DFT results

GGA-PBEsol run on Ti4FeNi3 (P4/mmm), on the lattice of Ti4FePd3 finished: average DOS within approximately ±0.2 eV of the Fermi level = 1.217 states/eV per atom
SG4 run on C5 Si2 Ti2 W1 (R3m, No. 160) (remark: doubtful: it includes the strain energy of another functional's geometry) finished: formation energy per atom = 0.1 eV atom⁻¹
GGA-PBEsol run on Al1 B1 Co4 (I422, No. 97), ferromagnetic alignment (remark: doubtful) finished: net magnetization = 0.6 Bohr magnetons per atom
PET-OMAD-S (machine-learned potential) run on C7 Si1 Sn2 (Cm, No. 8) finished: formation energy per atom = 0.9 eV atom⁻¹
SevenNet-l3i5 (machine-learned potential) run on Co1 In1 Rh2 (I4/mmm, No. 139) (remark: doubtful: it relaxed to a cell whose proportions differ from the given one's by over 8%; without LO-TO splitting) finished: ω_max(Γ) = 198 1/cm
r²SCAN run on Sn2TiO4 (P42/mbc), +3% uniaxial strain along [110] finished: hole effective mass (harmonic mean over directions) = 0.932 m_e, strain energy E_s = 4.507 meV atom⁻¹, uniaxial stress (tension positive) = 3.296 GPa
PBEsol+DMFT run on CsMnI3 (Pm-3m) finished: calculated VBM–CBM gap = 2.3 eV
r²SCAN run on O1 Sc4 (Cmce, No. 64), under +2.4% shear between [001] and [010] finished: ⟨d_NN⟩ = 2.236 Å, minimum distance from Sc to its nearest neighbors = 2.222 Å, d_max from Sc to its first coordination shell = 2.260 Å
GGA-PBEsol run on H4 K1 Li3 Se4 (P2, No. 3) finished: calculated VBM–CBM gap = 2.5 eV
PET-OMat-S (machine-learned potential) run on Co3 Mo1 Ni3 Ta1 (Amm2, No. 38) finished: bulk modulus K = 228 GPa
r²SCAN run on Co2 Fe1 In2 Ir2 Mn1 (P-4m2, No. 115) finished: average DOS within approximately ±0.2 eV of the Fermi level = 0.458 states/eV per atom, spin polarization around the Fermi energy = -19.74 %, maximum spin magnetic moment on a single atom = 3.706 μB
HSE run on chalcopyrite MgSiAs2 (I-42d, No. 122), under +0.75% shear between [100] and [001] finished: ⟨d_NN⟩ = 2.419 Å, minimum distance from Si to its nearest neighbors = 2.353 Å, d_max from Si to its first coordination shell = 2.359 Å
GGA-PBEsol run on Zn4S2SeTe (P3m1), +1% uniaxial strain along [0001] finished: strain energy E_s = 0.631 meV atom⁻¹, uniaxial stress (tension positive) = 1.095 GPa
LDA run on O4 Si1 Sn1 (Cmmm, No. 65) finished: volume = 10 A^3/atom
HSE06+D3 run on C14H4Br10 (P-1, No. 2), at 2 GPa finished: volume = 16 A^3/atom [expt.: C14H4Br10 (P-1) at ambient pressure: volume = 17.65 Å³/atom (273 K, diffraction)]
r²SCAN run on ScPS2Se2 (P1) (remark: without LO-TO splitting) finished: ω_max(Γ) = 569 1/cm
PET-OMat-S (machine-learned potential) run on In5AlNAs5 (Cm) finished: volume = 26 A^3/atom
r²SCAN+D3(BJ) run on C4H10N4O2 (P21/c, No. 14), under +1.8% shear between [010] and [001] (remark: doubtful) finished: hole effective mass (harmonic mean over directions) = 5.202 m_e
HSE run on In2 Ir1 Mg4 Pd1 (P-6m2, No. 187) finished: volume = 20 A^3/atom
GGA-PBEsol run on Al2 Ga2 N3 P1 (R3m, No. 160) finished: formation energy per atom = -0.7 eV atom⁻¹
GGA-PBEsol run on L12 FePt3 (Pm-3m, No. 221), (001) plane strained biaxially by -0.8% (remark: not the ground state) finished: theoretical density = 18.69 g/cm^3, ⟨d_NN⟩ = 2.705 Å, minimum distance from Fe to its nearest neighbors = 2.705 Å, d_max from Fe to its first coordination shell = 2.729 Å, strain perpendicular to the (001) plane = 0.922 % [expt.: unstrained FePt3 (isoferroplatinum, Pm-3m): density = 18.41 g/cm³ (calculated from X-ray cell)]
PET-OMat-S+D3(BJ) (machine-learned potential) run on C26H28N4O2 (P21/c, No. 14), at 0.5 GPa finished: volume = 9 A^3/atom [expt.: C26H28N4O2 (P21/c) at ambient pressure: volume = 9.32 Å³/atom (243 K, diffraction)]
r²SCAN+rVV10 run on Co1 H6 K2 Mg1 (P-3m1, No. 164), at 5 GPa finished: volume = 12 A^3/atom
GGA-PBEsol run on Cu1 Fe1 Ni5 (Imm2, No. 44) finished: net magnetization = 0.8 Bohr magnetons per atom